Computed values

In the lab, CuGaO2 (R-3m) shows a band gap of 2.55 eV (powder, optical absorption).
Q: What does an optimally tuned hybrid with spin-orbit coupling give for delafossite CuGaO2 (space group R-3m)?
A: The computed bandgap is 2.96 eV.